DFT results

## Mg4NiGe (Cmce, orthorhombic)
r2SCAN results
theoretical density: 3.34 g cm⁻³
decomposition energy ΔEd (compound minus competing phases): 25 meV/atom
cohesive energy (E_coh): 2.77 eV/atom
total density of states (TDOS) at EF: 0.22 per eV per atom

## YCu3Te3 (R-3), (11-23) surface
r2SCAN results
surface energy: 0.24 J/m2

## Be12Si8BAsO24 (P-43m, cubic)
r2SCAN results
calculated bandgap: 5.08 eV

## Bi12WMo3Te2O36 (P1)
r2SCAN results
theoretical density: 8.60 g cm⁻³
decomposition energy ΔEd (compound minus competing phases): 18 meV/atom

## Ca2Hf2N3 (R-3m, rhombohedral)
optB86b-vdW results
theoretical density: 7.52 g cm⁻³
decomposition energy ΔEd (compound minus competing phases): 55 meV/atom
total density of states (TDOS) at EF: 0.32 per eV per atom

## (0 0 1) BiInTe surface (Pnma, orthorhombic)
r2SCAN+rVV10 results
ionization potential (IP): 5.06 eV

## hexagonal La2O3 (P-3m1, trigonal)
an optimally tuned hybrid (PBE-based) results
tuned short-range exact-exchange mixing parameter: 22.1 %
second central moment of the Wannier function used in the tuning procedure: 1.50 Å²

## argutite (GeO2)
B3LYP results
atomic volume: 9.5 Å³/atom
experimental value: volume 9.26 Å³/atom (diffraction)

## (Se2S2)(SO3F)2 (P-1, triclinic)
an optimally tuned hybrid (PBE-based) results
tuned short-range exact-exchange mixing parameter: 38.8 %
second central moment of the Wannier function used in the tuning procedure: 0.82 Å²

## CuPt3BS5 (P2221, orthorhombic)
r2SCAN results
bulk modulus: 136 GPa

## ZrNb2C3 (I4/mmm, tetragonal)
r2SCAN results
resistivity ρ at 300 K: 31.1 uOhm cm

## LiAl5S8 (P4332, cubic)
r2SCAN results
theoretical density: 2.64 g cm⁻³
decomposition energy ΔEd (compound minus competing phases): 27 meV/atom
cohesive energy (E_coh): 4.37 eV/atom
experimental value: Li0.5Al2.5S4 (alloy, spinel, Fd-3m): density 2.65 g/cm³ (X-ray density)

## Cu3Al13O26H10 (R-3m)
r2SCAN results
hydrostatic piezoelectric coefficient dh: 28.9 pC/N
minimum principal strain per unit electric field along the polar axis: 2.6 pC/N
highest piezoelectric charge constant in shear: 16.3 pC/N
largest squared coupling factor of the thickness-shear mode: 15.1 %

## MgPdCl4 (P-1, triclinic)
r2SCAN results
atomic volume: 23.7 Å³/atom

## NbRhGe (Pnma, orthorhombic)
r2SCAN+rVV10 results
theoretical density: 9.74 g cm⁻³
decomposition energy ΔEd (compound minus competing phases): -111 meV/atom
cohesive energy (E_coh): 6.24 eV/atom
total density of states (TDOS) at EF: 0.19 per eV per atom

## (1 1 1) AgCuSiTe3 surface (Cc, monoclinic)
r2SCAN results
remark: may be polar
surface energy: 0.34 J/m2